We ran PET-OMat-S+D3(BJ) (machine-learned potential) on wurtzite aluminium phosphide (P63mc) ([1-100] axis strained uniaxially by +2%) and found that its volume is 20.5 Å3/atom.
We ran DFT-PBE on Mg2ZnO3 (P-3m1) and found that its frequency of the lowest Γ-point optical mode (negative values denote imaginary frequencies) is 130.5 cm⁻¹.
When Cu2NI (I-4m2) is calculated with r2SCAN+D3(BJ) (remark: doubtful: it includes the strain energy of another functional's geometry), the formation energy from the elements is 0.31 eV per atom.
We ran LAK on paraelectric CDP (sheared by +3.38% between the [001] and [010] axes) and found that its calculated minimum vertical band gap is 5.856 eV.
We ran WC on rhombohedral Zr2MoNb2N5 (R3m) and found that its calculated VBM–CBM gap is 0.00 eV.
When trigonal ordered In0.5Al0.5N (P3m1) (+2.25% strain along [1-100], no Poisson relaxation) is calculated with DFT-PBEsol, the avg. NN distance rNN is 1.963 Å, the d_min(Al–first shell) is 1.876 Å and the longest Al–X distance (X = first-shell neighbor) is 2.017 Å.
We ran DFT (LDA) on monoclinic PtCu3Sn4 (P2/m) and found that its electronic DOS in a window of about ±0.2 eV centered on the Fermi energy is 0.324 states/eV per atom.
We ran DFT-PBE on B1 gallium(III) phosphide and found that its formation energy from the elements is -0.01 eV per atom. Experiment gives GaP (F-43m) a formation enthalpy of -103.2 kJ/mol (298 K, tin solution calorimetry).
We ran DFT-PBE on monoclinic ZrTi2Mo2N5 (C2/m) (-2% (001) biaxial strain) and found that its a is 9.615 Å, its b lattice parameter is 4.233 Å, its lattice parameter c is 6.852 Å, its ρ is 7.331 g/cm3, its avg. NN distance rNN is 2.076 Å and its d_min(Mo–first shell) is 2.076 Å.
When tetragonal La2Mn2O3Se2 (I4/mmm) ([100] axis strained uniaxially by -1%) is calculated with DFT-r2SCAN, the magnetic moment per atom is 0.00 μB/atom.
We ran HSE06@PBE on monoclinic ordered In0.75Al0.25N (Pm) and found that its calculated minimum vertical band gap is 1.241 eV.
We ran DFT-PBEsol on rutile-type iridium dioxide ([001] axis strained uniaxially by +2%) and found that its electronic DOS in a window of about ±0.2 eV centered on the Fermi energy is 0.470 states/eV per atom, its total energy per atom referenced to zero strain is 6.821 meV/atom and its uniaxial tensile stress (negative in compression) is 10.54 GPa.
We ran DFT-PBEsol on rhombohedral Ba2HgAl2O6 (R-3m) (remark: doubtful) and found that its hole effective mass (harmonic mean over directions) is 1.297 m_e.
We ran DFT-PBE on orthorhombic TiW2NbO8 (Pmmm) (lattice fixed to that of TiV2NbO8) (remark: doubtful) and found that its largest atomic spin magnetic moment is 0.000 Bohr magnetons.
We ran PBE+D3(BJ) on orthorhombic SiC3 (Pmm2) and found that its volume is 11.6 Å3/atom.
When tetragonal SrCaTi2O6 (I-42m) is calculated with BLYP (remark: doubtful), the conduction-band effective mass is 0.83 m_e.
We ran GW (G₀W₀@PBE) on HgO (P3221) (-1.5% biaxial strain in the (0001) plane) and found that its calculated minimum vertical band gap is 2.128 eV.
We ran DFT-r2SCAN on 1T-TiSe2 (P-3m1) (+2% biaxial strain in the (0001) plane, other dimensions held) and found that its electronic DOS in a window of about ±0.2 eV centered on the Fermi energy is 0.198 states/eV per atom and its average Fermi velocity is 2.603 10⁵ m/s.
When rhombohedral KCu4As2 (R-3m) (+1.5% (0001) biaxial strain) is calculated with DFT-PBEsol, the electronic DOS in a window of about ±0.2 eV centered on the Fermi energy is 0.306 states/eV per atom.
When Ca5CdO6 (Cm) (+0.75% uniaxial strain along [100]) is calculated with DFT-PBEsol (remark: doubtful), the hole effective mass (harmonic mean over directions) is 2.084 m_e.
We ran DFT-r2SCAN on rhombohedral Cd2Zn3Se2Te3 (R3m) and found that its hole effective mass (harmonic mean over directions) is 0.305 m_e.
We ran DFT-PBEsol on trigonal ordered Ge0.25Si0.75C (P3m1) (-1.5% biaxial (0001) strain at constant perpendicular cell length) (remark: without LO-TO splitting) and found that its ω_max(Γ) is 919 cm⁻¹.
We ran rSCAN on trigonal PbSi5C5Sn (P3m1) (remark: doubtful) and found that its electronic DOS in a window of about ±0.4 eV centered on the Fermi energy is 0.143 states/eV per atom.
We ran DFT-PBEsol on orthorhombic Ta3VS10 (Amm2) (remark: doubtful) and found that its hole effective mass (harmonic mean over directions) is 0.726 m_e.